{"compound": "Co4LaB", "space_group": "No. 191", "system": "substitutional Ba impurity at the La site (Ba_La) (20-fold site), site fraction 1/6", "method": "DFT-PBEsol", "density of states N(E) averaged over approximately E_F ± 0.4 eV [states/eV per atom]": 1.141, "spin polarization near the Fermi level [%]": -55.55, "total spin moment per cell [μB]": 20.51, "largest local spin magnetic moment μ_spin [μB]": 1.648}
{"compound": "MoLuRa2O6", "space_group": "No. 225", "system": "(110)-oriented surface, t_film = 8.9 Å", "method": "DFT-r2SCAN", "density of states N(E) averaged over approximately E_F ± 0.2 eV [states/eV per atom]": 0.500}
{"compound": "AgLa2Si", "space_group": "No. 11", "system": "neutral Si self-interstitial (Si_i), calculated in a cell of 32 atoms", "method": "DFT-r2SCAN", "density of states N(E) averaged over approximately E_F ± 0.4 eV [states/eV per atom]": 0.825}
{"compound": "AlSiP3", "space_group": "No. 62", "method": "PET-OMAD-S (machine-learned potential)", "volume per atom [Å3/atom]": 17, "experiment": "volume 17.61 Å³/atom (diffraction)"}
{"compound": "FePt5", "space_group": "C2/m", "system": "Al substituting for Pt (site 2 of 3), 1 in 40", "method": "DFT-r2SCAN", "a [Å]": 12.02, "length of lattice vector b [Å]": 2.761, "c-axis lattice parameter [Å]": 5.539, "average distance from the impurity site to the 12 nearest atoms [Å]": 2.750, "per-atom volume change ΔV/V_0 [%]": -0.146}
{"compound": "Sc2AgSi2", "space_group": "P4/mbm", "system": "neutral Sc-on-Ag antisite, 30-atom cell", "method": "DFT-PBEsol", "density of states N(E) averaged over approximately E_F ± 0.4 eV [states/eV per atom]": 0.520}
{"compound": "Mn2ZnC", "space_group": "R3m", "system": "(11-20) surface, 8.4 Å film", "method": "DFT (LDA)", "remark": "doubtful: it includes the strain energy of another functional's geometry", "specific surface energy [J/m^2]": 2.8}
{"compound": "ZnNi4O5", "system": "(001)-cut slab, film thickness ~7 Å, {110}-oriented with respect to the parent cubic axes", "method": "DFT-HSE06", "remark": "not the ground state", "net magnetic moment μ [μB per atom]": 0.8}